First-principles data

crystal, space group, case, theory, remark, result, experimental value
ordered Ga0.5Al1.5O3(11-20) slab, No. 148, film thickness 9.7 Å, r2SCAN, doubtful: it includes the strain energy of another functional's geometry, γ_surf 1.81 J m-2, -
Al2InPAs2(100) slab, No. 44, film thickness 4.1 Å, rSCAN, -, ionization energy 5.85 eV, -
BiSb3S2Te4, No. 8, "selenium-on-sulfur substitution (next to 3 Bi), substituted fraction x = 1/6", SevenNet-0+D3(BJ) (machine-learned potential), -, energy of substitution 0.03 eV, -
insoluble anhydrite (CaSO4), -, "silver-on-calcium substitution, substituted fraction x = 1/8", PBEsol, -, calculated largest Eg near the Fermi energy 5.032 eV; calculated HOMO-LUMO gap 0.323 eV, -
ordered Hf0.75Zr0.25S1.25Se0.75, No. 8, "neutral selenium vacancy (site 1 of 3), cell size N_atoms = 24", r²SCAN+D3(BJ)-ATM, "doubtful: the moment doesn't fit the electron count, so bands are partly filled on this k-mesh", net spin magnetisation per cell 1.447 μB; maximum local spin moment 0.135 μB, -
Al3CuNiCo(010) slab, No. 38, film thickness 6.1 Å, vdW-DF-cx, -, DOS within ~0.2 eV of EF 0.478 states/eV per atom, -
PbScY(100) slab, No. 139, film thickness 9.0 Å, PBE, -, E_vac − EF 3.48 eV, -
InAlAsP, Pmn21, -, PBE, -, E_f -0.38 eV/atom, -
NiCo2Fe, No. 119, "neutral iron vacancy, supercell size: 32 atoms, reference: pure elements", PBEsol, doubtful, defect formation enthalpy ΔHf 2.23 eV, -
4H-Ge, -, "neutral monovacancy (site 1 of 2), supercell size: 72 atoms, reference: pure elements", GFN1-xTB (tight binding), -, defect formation enthalpy ΔHf 0.44 eV, -
WAl12, Im-3, "(001) surface, 11.4 Å film", PBE, doubtful, DOS within ~0.2 eV of EF 0.436 states/eV per atom, -
rutile TiO2, No. 136, -, HSEsol, -, calculated bandgap energy 3.27 eV, "band gap 3.03 eV (rutile, bulk)"
RbCs2I3, No. 139, -, PET-MAD-S 1.6 (machine-learned potential), -, E_f -1.89 eV/atom, -
Pb3In3Na2, No. 47, -, PBE, -, DOS within ~0.4 eV of EF 0.502 states/eV per atom, -
ordered In0.5Ga0.5As0.5Sb0.5, No. 156, "tin-on-antimony substitution, (0001) biaxial strain ε∥ = +0.5% (ordered-cell indexing), 25% Sn", PBEsol, -, DOS within ~0.4 eV of EF 0.194 states/eV per atom, -
SiGe2C5, I-42m, -, SCAN, -, volume 9.8 Å³/atom, -
MoZrS4, No. 59, "hafnium-on-zirconium substitution, substituted fraction x = 1/4", PBE+D3(BJ), -, unit-cell parameter a 3.312 angstrom; b-axis lattice constant 11.77 angstrom; length of lattice vector c 5.852 angstrom; mean distance between the dopant and its 6 nearest neighbours 2.528 angstrom; ΔV/V (per-atom volumes) -0.172 %, -
CsRbK2Se6, Cm, -, PBEsol, -, average distance between Rb and its 7 nearest neighbours 3.429 angstrom; average distance between Cs and its 7 nearest neighbours 3.521 angstrom, -
CuAu-ordered Ga0.5Al0.5N, -, "neutral gallium vacancy, cell size N_atoms = 32", PBE, -, net spin magnetisation per cell 3.001 μB; maximum local spin moment 0.423 μB, -
hexagonal NbSi2(0001) slab, -, film thickness 17.5 Å, PBEsol, -, γ_surf 2.53 J m-2, -
HgPt5P, No. 123, "iridium-on-platinum substitution (12-fold site), substituted fraction x = 1/20", PBEsol, -, DOS within ~0.4 eV of EF 0.553 states/eV per atom, -
ordered Ge0.6Si0.4, No. 8, -, PBEsol, -, calculated largest Eg near the Fermi energy 0.336 eV; calculated HOMO-LUMO gap 0.336 eV, "Ge0.6Si0.4 (alloy, amorphous): optical gap 1.41 eV (film, hydrogenated alloy)"
α-GeSe, No. 62, "sheet, layer count 4", HSE06@PBE, -, E_vac − E_CBM 3.51 eV, GeSe (Pnma): electron affinity 4.27 eV (ionisation energy less the band gap)
ordered Mg0.5Zn0.5Sn0.5Si0.5O3, No. 146, -, MACE-MPA-0 (machine-learned potential), -, volume 10.6 Å³/atom, -
ordered ZrSn0.5Si0.5O4(100) slab, No. 119, film thickness 10.2 Å, HSE06@PBE, -, ionization energy 8.12 eV, -
Mo2Ta(100) slab, No. 69, film thickness 6.3 Å, PBEsol, -, E_vac − EF 4.00 eV, -
In6Sb3PAs2, P3m1, -, PET-OMAD-S+D3(BJ) (machine-learned potential), -, shear modulus (VRH average) 21.44 GPa; Young's modulus (Voigt–Reuss–Hill average) 56.68 GPa; second-order elastic constant C11 85.29 GPa; second-order elastic constant C12 36.59 GPa; second-order elastic constant C13 34.78 GPa; second-order elastic constant C33 93.85 GPa, -
InGa3TeSe3, P3m1, "P substituting for Te, under -0.75% of biaxial strain in the (0001) plane (on the ordered crystal's own axes), 1 in 4", PBE+D3(BJ), -, unit-cell parameter a 3.883 angstrom; length of lattice vector c 16.13 angstrom; mean distance between the dopant and its 3 nearest neighbours 2.319 angstrom; ΔV/V (per-atom volumes) -2.285 %, -
Hg3Pd7Ba2O14, No. 12, "neutral oxygen vacancy (site 5 of 5), supercell size: 26 atoms, reference: pure elements", MACE-MPA-0 (machine-learned potential), -, defect formation enthalpy ΔHf 1.81 eV, -
ordered CoGe0.5Si0.5(100) slab, No. 4, film thickness 4.5 Å, PBEsol, -, E_vac − EF 4.61 eV, -
NiO2(110) slab, No. 87, film thickness 20.0 Å, LDA, -, calculated bandgap energy 0.00 eV, -
W, -, "substitutional silver impurity, substituted fraction x = 1/32", PBEsol, -, DOS within ~0.4 eV of EF 0.485 states/eV per atom, -